Computed values

crystal	symmetry	case	method	largest spin moment on one atom [μB]	experiment
CrGeTe3	R-3	constrained to the CrSiTe3 lattice	rev-vdW-DF2	2.992	unstrained CrGeTe3 (layered van der Waals crystal, ferromagnetic, R-3): ordered moment = 3 μB (single crystal, for Cr, 10 K, magnetization)
CuF8K4Ni	P4/mmm	-	PBE+U	1.850	-